{"compound": "R-Nb2O5", "space_group": "C2/m", "measured": "volume 14.64 Å³/atom (diffraction)", "method": "DFT-LDA", "volume [Å³/atom]": 14.0}
{"compound": "cubic Ga4Sb3P", "space_group": "P-43m", "system": "-3% uniaxial strain along [111]", "method": "r2SCAN meta-GGA", "lowest optical phonon at the zone centre (negative if imaginary) [cm⁻¹]": 62.16}
{"compound": "Pb3S2Se", "space_group": "P4/mmm", "method": "HSE12s", "calculated band gap [eV]": 0.64}
{"compound": "monoclinic Hg4ZnMgSe4Te2", "space_group": "Cm", "method": "PET-MAD-S 1.6 (machine-learned potential)", "lowest optical phonon at the zone centre (negative if imaginary) [cm⁻¹]": 22.23}
{"compound": "PdCu", "space_group": "R-3m", "measured": "PdCu (Pm-3m): volume 13.34 Å³/atom (diffraction)", "method": "SevenNet-0 (machine-learned potential)", "volume [Å³/atom]": 13.7}
{"compound": "trigonal PtSnTiS6", "space_group": "P3m1", "system": "+5.4% shear strain between [1-100] and [11-20]", "method": "PET-MAD-S 1.6+D3(BJ) (machine-learned potential)", "remark": "without LO-TO splitting", "highest zone-center phonon [cm-1]": 385}
{"compound": "orthorhombic Ni2Co4Li3Ge3", "space_group": "Imm2", "method": "r2SCAN meta-GGA", "formation energy [eV/atom]": -0.18}
{"compound": "tetragonal CuO", "space_group": "P4_2/mmc", "method": "r2SCAN+SOC", "density of states within about 0.2 eV of the Fermi level [states/eV per atom]": 0.536}
{"compound": "monoclinic Hg6S3SeTe2", "space_group": "C2/m", "method": "DFT (PBEsol)", "density of states within about 0.4 eV of the Fermi level [states/eV per atom]": 0.437}
{"compound": "NaCl-type NaBr", "system": "+2% uniaxial strain along [110]", "method": "DFT (PBEsol)", "hole mass (harmonic mean over directions) [m_e]": 1.005, "energy relative to the unstrained cell [meV/atom]": 0.603, "uniaxial stress, positive in tension [GPa]": 0.527}
{"compound": "tetragonal In5PAs4", "space_group": "I-4m2", "method": "r2SCAN meta-GGA", "volume [Å³/atom]": 27.9}
{"compound": "BiSbSTeSe", "space_group": "Cm", "method": "HSE06+D3(BJ)", "calculated band gap [eV]": 0.60}